DFT results

cubic Pd-Ga compound PdGa [P213, No. 198] by PBE0 → Debye temperature 319 K
1T-nickel ditelluride [P-3m1, No. 164] by r²SCANh → Debye temperature 213 K
tetragonal CuFeS2 (copper iron sulfide) [I-42d, No. 122] by B3LYP → Debye temperature 329 K [measured: Debye temperature = 294 K (chalcopyrite)]
rutile NiF2 [P42/mnm] by r²SCAN0 → Debye temperature 470 K [measured: Debye temperature = 459 K (single crystal, from elastic constants)]
layered LiVO2 [R-3m] by B3LYP → Debye temperature 659 K
palladosilicide (palladium silicide) by HSEsol → Debye temperature 350 K [measured: Debye temperature = 337 K (calorimetric, low-temperature specific heat)]
marcasite-type ruthenium diantimonide [Pnnm, No. 58] by PBE0 → Debye temperature 389 K [measured: Debye temperature = 359 K (single crystal, calorimetric, specific heat)]
C15 HfZn2 [Fd-3m, No. 227] by HSE06 → Debye temperature 348 K [measured: Debye temperature = 289 K (cubic Laves phase, MgCu2 type, polycrystal, calorimetric, at 0 K, zero field)]
orthorhombic lanthanum nickel boride (LaNi12B6) [Cmc21, No. 36] by r²SCANh → Debye temperature 556 K
orthorhombic LaNiC2 (lanthanum nickel carbide) [Amm2, No. 38] by r²SCANh → Debye temperature 496 K [measured: Debye temperature = 445 K (orthorhombic Amm2, calorimetric, low-temperature specific heat)]
Ir3Ge7-type molybdenum antimonide by B3LYP → Debye temperature 256 K [measured: Debye temperature = 283 K (polycrystal, calorimetric, relaxation calorimetry)]
cubic calcium iron antimonide (CaFe4Sb12) [Im-3, No. 204] by HSE06+D3 (remark: perhaps far from converged in the k-mesh) → Debye temperature 326 K
hexagonal dysprosium copper germanide (DyCuGe) [P63mc, No. 186] by HSEsol → Debye temperature 345 K
perovskite potassium tantalate by HSE06+D3 → Debye temperature 635 K [measured: Debye temperature = 311 K (single crystal)]
half-Heusler MnNiSb by HSE06 → Debye temperature 328 K [measured: Debye temperature = 312 K (bulk, from wave vector dependent scattering, inelastic neutron scattering)]
clathrate-I Ba4Au3Ge20 by HSEsol (remark: perhaps far from converged in the k-mesh) → Debye temperature 247 K [measured: Debye temperature = 249 K (type-I clathrate, calorimetric, heat capacity)]
NaCl-type lanthanum nitride by HSEsol → Debye temperature 430 K [measured: Debye temperature = 300 K (calorimetric)]
NaCl-type rubidium iodide by HSE06+D3 → Debye temperature 115 K [measured: Debye temperature = 100.8 K (NaCl structure, from elastic constants, zero pressure)]
tetragonal barium manganese antimonide (BaMn2Sb2) [I4/mmm, No. 139] by r²SCAN0 → Debye temperature 206 K [measured: Debye temperature = 207 K (tetragonal ThCr2Si2-type, calorimetric, PPMS calorimetry)]
beta-iron disilicide by HSE06+D3 → Debye temperature 811 K [measured: Debye temperature = 640 K (β)]
tetragonal thallium indium ditelluride by HSE06+D3 → Debye temperature 167 K [measured: Debye temperature = 148 K (TlSe type)]
cubic La-In compound LaIn3 [Pm-3m, No. 221] by B3LYP → Debye temperature 204 K [measured: Debye temperature = 194 K (calorimetric, specific heat at 1.5-4.2 K)]
tetragonal CoSb2O6 (cobalt antimonate) [P42/mnm, No. 136] by HSEsol → Debye temperature 592 K
hexagonal Co-Al compound Co2Al5 [P63/mmc, No. 194] by HSE06+D3 → Debye temperature 677 K [measured: Debye temperature = 601 K (single crystal, calorimetric, relaxation calorimetry)]
spinel MnCr2S4 [Fd-3m] by HSE06 → Debye temperature 399 K
gamma-silicon nitride [Fd-3m, No. 227] by HSE06 → Debye temperature 1337 K [measured: Si3N4 (phase not stated): Debye temperature = 1248 K]
rhombohedral Bi [R-3m] by B3LYP → Debye temperature 91.1 K [measured: Debye temperature = 118 K (calorimetric, from specific heat at very low temperatures)]
cubic YbB6 (ytterbium hexaboride) [Pm-3m, No. 221] by PBE0 → Debye temperature 631 K [measured: Debye temperature = 274 K]
tetragonal lanthanum cobalt germanide (LaCoGe3) [I4mm, No. 107] by r²SCANh → Debye temperature 368 K
α-divanadium carbide by HSE06+D3 → Debye temperature 762 K [measured: V2C (phase not stated): Debye temperature = 490 K (calorimetric, low-temperature specific heat)]
Ti2CS [P63/mmc] by r²SCAN0 → Debye temperature 783 K [measured: Debye temperature = 765 K (hexagonal 211 MAX phase, ceramic, calorimetric, specific heat)]
cubic zirconium carbide by r²SCANh → Debye temperature 727 K [measured: Debye temperature = 690 K (NaCl type, from elastic constants)]